- HoTi$_3$Sn in Pmma: DFT-r2SCAN density 6.70 g/cm³, energy above competing phases 20 meV/atom, states at Fermi level 0.71 per eV per atom
- W$_4$Tc in R-3m: DFT-r2SCAN net magnetic moment 0.0 μB/atom
- LiMgCo3Sn3 in P-3m1: DFT-r2SCAN energy above competing phases 125 meV/atom, states at Fermi level 0.41 per eV per atom
- Zr$_3$O in P6/mmm: DFT-PBEsol density 6.85 g/cm³, energy above competing phases 65 meV/atom, states at Fermi level 0.35 per eV per atom
- MnCo3 in Immm: DFT-r2SCAN largest atomic moment 3.36 μB, magnetisation 2.29 T, size of the spin polarisation at Fermi level 43 %, lead of parallel spins over the best other order 122 meV per magnetic atom; vs observed: Co0.75Mn0.25 (alloy, Fm-3m): ordered moment 0.6 μB (for Co, average moment), saturation moment per atom 0.5 μB (magnetisation)
- Cu6Co2Al5Se12 in P-4m2: DFT-PBEsol (remark: the magnetic order is undecided) net magnetic moment 0.1 μB/atom
- ZnCoMn2O4 in I-42m: r2SCAN+U shear modulus 31 GPa, Young's modulus 86 GPa
- BaLaNbO$_5$ in P1: DFT-r2SCAN calculated least direct gap 3.24 eV
- Ru$_2$VO$_7$ in P2/c: r2SCAN+rVV10 density 5.87 g/cm³, energy above competing phases 13 meV/atom, cohesive energy 5.44 eV/atom, states at Fermi level 0.13 per eV per atom
- CuInZrTe$_4$ in P4$_1$22: r2SCAN+rVV10 volume 29 Å³/atom
- Ta$_2$Mn$_3$Fe in Amm2: DFT-r2SCAN bulk modulus 168 GPa
- (010) MnAl$_2$ surface in C2/c: DFT-r2SCAN work function 3.9 eV